Simulation summary

* hexagonal SiCO4 in P63mc: GGA-PBEsol (remark: doubtful) harmonic mean of the directional hole effective masses 1.312 m_0
* γ-P3N5 in Imm2, +2.4% biaxial strain in the (001) plane: PBEsol+D3(BJ) calculated band gap E_g 2.60 eV [measured: P3N5 (amorphous): optical gap = 5.1 eV (film, approximate value)]
* ScGe2SbTe5 in P3m1, -2.4% biaxial strain in the (0001) plane: DFT-LDA average volume per atom 26.4 Å^3/atom
* rhombohedral MgZnSe2 (magnesium zinc selenide) in R3m: PW91 m_e* 0.14 m_0
* tetragonal Zn2BNbAs4 in I-4: PET-MAD-S 1.6 (machine-learned potential) VRH shear modulus G 26.45 GPa, isotropic Young's modulus in the Voigt–Reuss–Hill (VRH) scheme 71.13 GPa, C11 95.51 GPa, C12 60.43 GPa, C13 65.69 GPa, C33 119.3 GPa
* wurtzite ZnO in P63mc, -3% biaxial strain in the (0001) plane: GGA-PBEsol (remark: without LO-TO splitting) ω_max(Γ) 570 cm^-1 [measured: unstrained ZnO (P63mc): highest zone-centre phonon = 551.7 cm⁻¹ (single crystal, 10 K, inelastic neutron scattering)]
* GeCSe4 in Cc, +2.25% shear strain between [100] and [010]: GGA-PBE E(ε) − E(0) 0.603 meV atom⁻¹, τ 0.311 GPa
* rhombohedral Ge7SeTe6 in R3: GGA-PBEsol harmonic mean of the directional hole effective masses 0.135 m_0, VRH shear modulus G 28.75 GPa, isotropic Young's modulus in the Voigt–Reuss–Hill (VRH) scheme 69.88 GPa, C11 101.5 GPa, C12 20.35 GPa
* monoclinic SnSiO4 in P21: GGA-PBEsol calculated band gap E_g 2.42 eV
* Pb2SnTiO6 in R3m, +2% biaxial strain in the (0001) plane: GGA-PBE E(ε) − E(0) 8.641 meV atom⁻¹, ⟨σ_∥⟩ (tension positive) 5.274 GPa
* hexagonal BaFe2S4 (barium iron sulfide) in P6322: GGA-PBEsol formation enthalpy -0.86 eV atom⁻¹
* rhombohedral LaFeO3 (lanthanum iron oxide) in R-3c, at 3 GPa: DFT-LDA DOS within ~0.2 eV of E_F 0.470 states/eV per atom, near-E_F spin polarization -64.68 %, highest spin moment of any atom 2.788 Bohr magnetons [measured: LaFeO3 (orthorhombic perovskite, Pnma) at ambient pressure: ordered moment = 4.6 μB (for Fe)]
* hexagonal HfC (hafnium carbide) in P63/mmc: RPBE DOS within ~0.2 eV of E_F 0.087 states/eV per atom
* h-BaTiO3, -3% biaxial strain in the (0001) plane, other dimensions held: GGA-PBE average nearest-neighbour interatomic distance 2.121 Å, shortest center-to-vertex distance in the O coordination polyhedron 1.934 Å, largest O–ligand distance in the first coordination shell 1.997 Å
* antiperovskite Mn3GaC, no spin: GGA-PBEsol average volume per atom 10.4 Å^3/atom [measured: Mn3GaC (Pm-3m): volume = 11.83 Å³/atom (diffraction)]
* SmO in Fm-3m, at 12 GPa: GGA-PBEsol magnetic moment 2.90 μ_B/atom